MgCd4S5 [R3m] / PBE / electron effective mass m* 0.15 m0
W2Re [Fmmm] / PBEsol / longest Re–neighbour distance in the first coordination sphere 2.715 Å
SiSn [Pm-3m] / optB88-vdW / formation enthalpy 0.63 eV atom⁻¹
CuAu-ordered Ga2SbAs, +3.38% shear strain between [110] and [001] / LDA / lowest zone-center optical phonon frequency (negative if imaginary) 61.43 cm⁻¹
β-Si3N4 [P63/m], at 6 GPa / optB88-vdW / direction-averaged hole mass mh (harmonic mean) 1.006 m0
WRu2Co [P4/mmm], on the lattice of TaRu2Co / PBEsol / average DOS within approximately ±0.2 eV of the Fermi level 0.852 states/eV per atom / ⟨vF⟩ 4.030 10⁵ m/s / maximum local spin moment 0.000 μ_B / direction-averaged Drude plasma frequency 5.768 eV / in-plane Drude plasma frequency 5.941 eV / ωp ∥ c 5.407 eV
rock salt niobium carbide [Fm-3m], -1.6% biaxial strain in the (001) plane / LDA (remark: without LO-TO splitting) / highest optical phonon frequency at Γ 605 cm⁻¹ [measured: unstrained NbC (Fm-3m): zone-centre TO phonon = 17 THz, or 567 cm⁻¹ (zone-centre optical mode, TO and LO not distinguished)]
SnGeSeTe [Pmn21], +2% uniaxial strain along [001], other dimensions held / rev-vdW-DF2 / elastic strain energy 1.100 meV/atom / uniaxial stress (+ tensile, − compressive) 0.693 GPa
antiperovskite MgCo3C / LDA / net magnetization 0.18 Bohr magnetons per atom
Fe5Co3Pt2 [P4/mmm], -3% biaxial strain in the (001) plane, other dimensions held / PBEsol (remark: doubtful) / elastic strain energy 32.85 meV/atom
Sb2O2ClBr, sheet, +4.8% uniaxial strain in its plane, at right angles to a shortest lattice vector / LDA / ionization energy 7.07 eV
CrVSe4 [Imma], at 0.5 GPa / PBE / net magnetization 0.53 Bohr magnetons per atom
α-cristobalite silica / PBEsol / lowest zone-center optical phonon frequency (negative if imaginary) 43.92 cm⁻¹ / average high-frequency dielectric constant 2.252 [measured: electronic permittivity = 2.2 (along c)]
Ta2VO6 [P-421m] / PET-OMat-S (machine-learned potential) / lowest zone-center optical phonon frequency (negative if imaginary) 74.99 cm⁻¹
Ta2NbCN2 [Imm2] / vdW-DF-C09 / average DOS within approximately ±0.4 eV of the Fermi level 0.239 states/eV per atom
tantalum phosphide [P-6m2] / r2SCAN / average DOS within approximately ±0.2 eV of the Fermi level 0.155 states/eV per atom
TaSSe [P-6m2], on the lattice of MoSSe / revTPSS / computed band gap 0.00 eV [measured: unstrained TaSSe (1T, P-3m1): band gap = 0 eV (a metal, no gap)]
TiMo5 [P4/mmm], -2% uniaxial strain along [100] / CHGNet 0.3.0 (machine-learned potential) / elastic strain energy 2.962 meV/atom / uniaxial stress (+ tensile, − compressive) -2.923 GPa
MnSnO2Br2 [Pmm2] / rev-vdW-DF2 / density 5.022 g/cm^3 / average nearest-neighbour interatomic distance 2.274 Å / length of lattice vector a 3.574 Å / b-axis lattice constant 3.986 Å / c 8.482 Å / mean distance between the tin site and the 4 closest atoms 2.104 Å
InBP2 [P-4m2] / PBEsol / c33 201.3 GPa / c44 69.90 GPa / Poisson's ratio (Hill) 0.267 / Vickers hardness (empirical model) 8.408 GPa / longitudinal acoustic velocity (polycrystalline average) 6.276 km s⁻¹ / transverse acoustic velocity vT in polycrystalline form 3.540 km s⁻¹
GaAlN2 [P3m1], +2% biaxial strain in the (0001) plane / GLLB-SC / computed minimum vertical band gap 4.184 eV
Sr2MnS4 [I4/mmm] / PBEsol / formation enthalpy -1.38 eV atom⁻¹
Ca2PF [P-3m1] / PBE+D3(BJ) / direction-averaged hole mass mh (harmonic mean) 0.448 m0
LaRuSi [P4/nmm], -1.5% biaxial strain in the (001) plane / PBEsol (remark: without LO-TO splitting) / highest optical phonon frequency at Γ 377 cm⁻¹